Calculated properties

Rb3CoH6 in Fm-3m / DFT-HSE06 / calculated lowest direct bandgap 4.467 eV / optical transition energy (median) 8.318 eV
CaInAlSe4 in I-4, -1% isotropic strain within the (100) plane / DFT-HSE06 / calculated lowest direct bandgap 3.397 eV / hole conductivity effective mass (directional harmonic mean) 1.204 m_0 / total energy per atom referenced to zero strain 0.742 meV/atom / half-trace of the in-plane stress tensor (compression negative) -0.377 GPa
Ga7P2As3Sb2 in Cm, at 1 GPa / DFT-HSE06 / calculated lowest direct bandgap 1.022 eV / optical transition energy (median) 4.590 eV
Cd2Zr3O8 in C2/m / DFT-r2SCAN / calculated lowest direct bandgap 3.900 eV
Cs4Li3AgTi2Te8 in C2, -1% isotropic strain within the (001) plane / DFT-r2SCAN / calculated lowest direct bandgap 1.704 eV
SrSbS4 in P-1, -1.5% isotropic strain within the (001) plane / r2SCANh / calculated lowest direct bandgap 1.839 eV
InGa2Sc3N6 in Amm2, -2% isotropic strain within the (001) plane / DFT-HSE06 / calculated lowest direct bandgap 1.524 eV
CuAl3As2S2 in P-4m2, constrained to the CuAl3As2Se2 lattice / DFT-r2SCAN / calculated lowest direct bandgap 1.242 eV
Ca4TeSF4 in Cmmm / DFT-HSE06 / calculated lowest direct bandgap 3.618 eV / optical transition energy (median) 6.816 eV
K2Sb2TeSe3 in P1, constrained to the Rb2Sb2TeSe3 lattice / B3LYP / calculated lowest direct bandgap 2.513 eV
NaGaTe2 in P-4m2, biaxially strained by +1% in the (001) plane, cell otherwise fixed / DFT-HSE06 / calculated lowest direct bandgap 1.152 eV / optical transition energy (median) 5.277 eV / total energy per atom referenced to zero strain 1.201 meV/atom / half-trace of the in-plane stress tensor (compression negative) 0.630 GPa
beta-TaNO in P21/c, at 15 GPa / r2SCAN+SOC / calculated lowest direct bandgap 2.493 eV [measured: TaNO (P21/c) at ambient pressure: smallest direct gap = 2.67 eV (powder, optical)]
delafossite LaCuO2, +1.6% isotropic strain within the (10-10) plane / DD-r2SCANH+SOC / calculated lowest direct bandgap 4.603 eV
RbPbRhF6 in F-43m, at 2 GPa / DFT-HSE06 / calculated lowest direct bandgap 4.187 eV
Sn2GeZnO4 in Pm / DFT-HSE06 / calculated lowest direct bandgap 1.760 eV / hole conductivity effective mass (directional harmonic mean) 0.490 m_0
C7F5N in Pc / evGW0@r2SCAN / calculated lowest direct bandgap 7.241 eV
Bi2InO4F in C2/m, +1.6% biaxial strain in the (001) plane / PBEsol+D3(BJ) / calculated lowest direct bandgap 2.070 eV
In2Ti2O7 in C2/m, -2% biaxial strain in the (001) plane / DFT-HSE06 / calculated lowest direct bandgap 4.957 eV / total energy per atom referenced to zero strain 8.379 meV/atom / half-trace of the in-plane stress tensor (compression negative) -4.667 GPa
In5SbSe9 in P31m / HSE03 / calculated lowest direct bandgap 1.450 eV
Ge4SSe2Te in R3m / DFT-HSE06 / calculated lowest direct bandgap 0.892 eV / hole conductivity effective mass (directional harmonic mean) 0.361 m_0
SrSe2 in Pnnm / DFT-r2SCAN / calculated lowest direct bandgap 1.873 eV
pyrochlore indium pyrosilicate, P = 5 GPa / DFT-HSE06 / calculated lowest direct bandgap 4.471 eV
Sr2Cu2ZrSe5 in C2/m / SCAN+rVV10 / calculated lowest direct bandgap 0.345 eV
C8H12O4 in P-1, at 8 GPa / r2SCAN+D3(BJ) / calculated lowest direct bandgap 3.501 eV